Simulation summary

Task: estimate the PET-OMat-S (machine-learned potential) result for Ni9PtCo2 (space group P4/mmm).
Answer: bulk modulus 198 GPa

Task: estimate the LDA result for zinc-blende HfC.
Answer: bulk modulus 173 GPa
Experiment gives HfC (Fm-3m) a bulk modulus of 241 GPa (298 K).

Task: estimate the PBEsol result for YLiTe2 (space group R-3m).
Answer: bulk modulus 37 GPa

Q: What does PET-OMat-S (machine-learned potential) give for Cu2AuIn2 (space group P3m1)?
A: The bulk modulus is 82 GPa.

Q: What does PBEsol give for TiSi (space group Cmmm)?
A: The bulk modulus is 144 GPa.

Q: What does PBEsol give for MoW2Nb (space group P4mm)?
A: The bulk modulus is 276 GPa.

Task: estimate the MEAM (force field) result for CoMn (space group Pm-3m).
Answer: bulk modulus 177 GPa

Q: What does PET-MAD-S 1.6 (machine-learned potential) give for ordered Zr0.25Ti0.75Si (space group P2_1/m)?
A: The bulk modulus is 135 GPa.

Q: What does r²SCAN+D3(BJ) give for wurtzite GaN (space group P63mc)?
A: The bulk modulus is 201 GPa.
As measured, it has a bulk modulus of 210 GPa (hexagonal, Voigt average of measured single-crystal stiffnesses).

Task: estimate the PBE result for GaAs (space group P6_3/mmc).
Answer: bulk modulus 64 GPa
In the lab, GaAs (F-43m) shows a bulk modulus of 74.8 GPa (single crystal, 300 K, from single-crystal elastic constants).

Q: What does MACE-MPA-0 (machine-learned potential) give for Mg2MnLa (space group P4/mmm)?
A: The bulk modulus is 32 GPa.

Task: estimate the MACE-MPA-0 (machine-learned potential) result for RuZrN2 (space group P4/mmm).
Answer: bulk modulus 278 GPa

Q: What does MACE-MPA-0 (machine-learned potential) give for NaYBiI (space group P4/mmm)?
A: The bulk modulus is 36 GPa.

Task: estimate the PET-OMAD-S (machine-learned potential) result for Bi2O3 (space group Fdd2).
Answer: bulk modulus 47 GPa
Experiment gives Bi2O3 (alpha, monoclinic, P21/c) a bulk modulus of 85.4 GPa (powder, 300 K, high-pressure synchrotron XRD).

Q: What does PET-OMat-S (machine-learned potential) give for MnPtNi6 (space group Pmm2)?
A: The bulk modulus is 178 GPa.

Q: What does AM05 give for MgCdO2 (space group P3m1)?
A: The bulk modulus is 105 GPa.

Task: estimate the PET-OMat-S (machine-learned potential) result for PdMnSbBi (space group P3m1).
Answer: bulk modulus 68 GPa

Q: What does rigid-ion Morse (force field) give for SnZrBa2O6 (space group P4/mmm)?
A: The bulk modulus is 167 GPa.

Q: What does r2SCAN give for GaIn5N6 (space group Pmm2)?
A: The bulk modulus is 145 GPa.

Q: What does PBE give for ordered PtNiGa1.5Al1.5 (space group Pm)?
A: The bulk modulus is 133 GPa.

Task: estimate the MACE-MPA-0+D3(BJ) (machine-learned potential) result for Cs2TeI6 (space group Fm-3m).
Answer: bulk modulus 13 GPa

Task: estimate the revPBE result for rock-salt ZnO.
Answer: bulk modulus 157 GPa
Experiment gives it a bulk modulus of 202.5 GPa (powder, 300 K, high-pressure X-ray diffraction).

Q: What does PBEsol give for C15 ScAl2 (space group Fd-3m)?
A: The bulk modulus is 93 GPa.

Q: What does rigid-ion Morse (force field) give for TiO2 (space group P4_2/mnm) (at the lattice parameters of SnO2)?
A: The bulk modulus is 108 GPa.
In experiments on unstrained TiO2 (rutile, P42/mnm), the bulk modulus is 215.5 GPa (adiabatic, ultrasonic).